Simulation summary

We ran MEAM (force field) on orthorhombic FeMnNi in Fmm2 and found that its GH is 53.77 GPa and its VRH-averaged elastic modulus E is 145.2 GPa. In experiments on FeMnNi (alloy, Fm-3m), the shear modulus is 76.1 GPa (293 K).